Computed values

With DFT-LDA, we obtain for spinel VMg<sub>2</sub>O<sub>4</sub> (ferromagnetic configuration) (remark: doubtful: the average over energy may be far from the value at the Fermi level itself, and can even change the other way) a DOS within ~0.4 eV of E<sub>F</sub> of 0.378 states/eV per atom and a DOS spin polarization near E<sub>F</sub> of 97.14 %.
With DFT (PBEsol), we obtain for PbSiCSn (space group Cm) a DOS within ~0.4 eV of E<sub>F</sub> of 0.336 states/eV per atom.
With DFT (PBE), we obtain for Sn<sub>2</sub>MnZr (space group Pmm2) (ferromagnetic (100) planes stacked antiferromagnetically) a DOS within ~0.4 eV of E<sub>F</sub> of 0.699 states/eV per atom, a highest spin moment of any atom of 4.047 μB and a ΔE vs. FM start of 27.48 meV per Mn atom.
With DFT (PBE), we obtain for Zn<sub>3</sub>Ca<sub>2</sub>Ba<sub>2</sub>HgO<sub>8</sub> (space group P4/mmm) (+1.6% strain along [100], no Poisson relaxation) a DOS within ~0.4 eV of E<sub>F</sub> of 0.119 states/eV per atom.
With rev-vdW-DF2, we obtain for NiFeSSe (space group Pmm2) (under biaxial strain of -1% in the (001) plane) a DOS within ~0.4 eV of E<sub>F</sub> of 0.744 states/eV per atom, a highest spin moment of any atom of 1.886 μB, an energy difference ΔE with respect to the unstrained lattice of 1.423 meV/atom and an average in-plane stress (tensile positive) of -1.140 GPa.
With DFT (PBEsol), we obtain for Hf<sub>3</sub>Al<sub>4</sub>C<sub>6</sub> (space group R-3m) (+1.5% biaxial strain in (0001), no Poisson relaxation) (remark: doubtful: the k-mesh, or the interpolation on it, may be too coarse) a DOS within ~0.4 eV of E<sub>F</sub> of 0.144 states/eV per atom.
Calculations on MoW<sub>3</sub>Ge<sub>3</sub>Si<sub>5</sub> (space group P4mm) with DFT (PBEsol) yield a DOS within ~0.4 eV of E<sub>F</sub> of 0.168 states/eV per atom.
Calculations on Cr<sub>2</sub>FeS<sub>4</sub> (space group Fd-3m) (at 5 GPa) with DFT (PBEsol) yield a DOS within ~0.4 eV of E<sub>F</sub> of 1.022 states/eV per atom, a DOS spin polarization near E<sub>F</sub> of -2.02 % and a highest spin moment of any atom of 2.472 μB. When Cr2FeS4 (Fd-3m) at ambient pressure is measured, the ordered moment is 4.2 μB (powder, for Fe, neutron diffraction).
Calculations on NbWCN (space group Pmn21) with optB86b-vdW yield a DOS within ~0.4 eV of E<sub>F</sub> of 0.135 states/eV per atom.
With WC, we obtain for CuAu-I-type PdMn (shear strain of +1.5% between the [100] and [001] directions) a DOS within ~0.4 eV of E<sub>F</sub> of 0.481 states/eV per atom and a highest spin moment of any atom of 3.811 μB. Measurements on unstrained PdMn (CuAuI type, P4/mmm) find an ordered moment of 4.4 μB (for Mn, 298 K, neutron diffraction).
Calculations on LiNa<sub>5</sub>Se<sub>6</sub> (space group Amm2) (cell parameters taken from Na<sub>5</sub>LiS<sub>6</sub>) with DFT-LDA yield a DOS within ~0.4 eV of E<sub>F</sub> of 0.282 states/eV per atom.
Calculations on Nb<sub>2</sub>TiWO<sub>8</sub> (space group Pm) (+1% strain along [001], no Poisson relaxation) with WC yield a DOS within ~0.4 eV of E<sub>F</sub> of 0.471 states/eV per atom.